Computed values

formula, symmetry, system, functional, remark, result, lab value
CoNiAl2, "Fm-3m, #225", -, r2SCAN, -, DOS within ~0.4 eV of EF 0.239 states/eV per atom; spin polarisation near the Fermi level 27.16 %; maximum atom-resolved spin moment 1.095 μB, -
ordered SnS1.25Se0.75, "R3m, #160", -, r2SCAN, doubtful, hole conductivity effective mass (directional harmonic mean) 0.726 m0, -
NbTiS4, "Pmn2_1, #31", -, PBE, -, volume 19.6 Å3/atom, -
ordered Sc0.5Ga0.5N, "C2/m, #12", -, RPBE, doubtful: it includes the strain energy of another functional's geometry, formation energy -0.76 eV atom⁻¹, -
ordered W0.5Mo0.5Se2, "C2/m, #12", -, HSE06@PBE, -, calculated band gap 1.23 eV, "W0.5Mo0.5Se2 (monolayer, P63/mmc): optical gap 1.65 eV (monolayer, 12 K, photoluminescence)"
ordered Ge0.5Si4.5C, "P1, #1", "neutral Si vacancy (V_Si) (site 9 of 9), 24-atom cell, chemical potentials of the pure elements", rev-vdW-DF2, doubtful: it includes the strain energy of another functional's geometry, formation energy E_f 2.03 eV, -
anduoite (ruthenium diarsenide), -, "neutral interstitial N (N_i), Ru-rich limit, 24-atom supercell", PBEsol, doubtful: it includes the strain energy of another functional's geometry, formation energy E_f 2.90 eV, -
10H-plumbous iodide, -, -, PBE+D3(BJ), -, volume 41.9 Å3/atom, PbI2 (R-3m): volume 41.84 Å³/atom (diffraction)
V2TaMoC4, C2/m, "(010) surface, 7.5 Å film", PET-OMAD-S (machine-learned potential), -, surface energy per unit area 3.03 J m-2, -
GST-124 (GeSb2Te4), "R3m, #160", "Sn atom occupying a Sb lattice site (Sn_Sb) (site 2 of 2), 1 out of 8", PET-OMat-S (machine-learned potential), doubtful: it includes the strain energy of another functional's geometry, substitution energy E_sub -0.52 eV, -
InGaO3, "R32, #155", "Sn atom occupying an In lattice site (Sn_In), 1 out of 8", PBE, -, substitution energy E_sub 0.57 eV, -
ordered Hf0.5Zr0.5S2, "P2_1/c, #14", "(010) slab, 9.4 Å thick", HSE06@PBE, -, ionization potential 6.94 eV, -
NaLiGa8, C2/m, "(010) surface, 4.2 Å film", AM05, doubtful, DOS within ~0.2 eV of EF 0.187 states/eV per atom, -
InBeN, "Cmce, #64", "(001) slab, 5.0 Å thick", PBEsol, -, ⟨dNN⟩ 1.768 Å; vertical distance between the film's topmost and bottommost nuclei 4.243 Å; shortest interatomic distance 1.539 Å, -
BaPbSr2Hf4O12, "P4/mmm, #123", -, r2SCAN, -, theoretical density 8.444 g/cc; ⟨dNN⟩ 2.226 Å; unit-cell edge length a 5.830 Å; c lattice constant 8.249 Å; mean interatomic distance between barium and its 12 nearest neighbouring atoms 2.938 Å; mean interatomic distance between lead and its 12 nearest neighbouring atoms 2.939 Å, -
Zr2AlC MAX phase, -, "B atom occupying a C lattice site (B_C), 1 out of 8", LDA, doubtful: it includes the strain energy of another functional's geometry, substitution energy E_sub 1.37 eV, -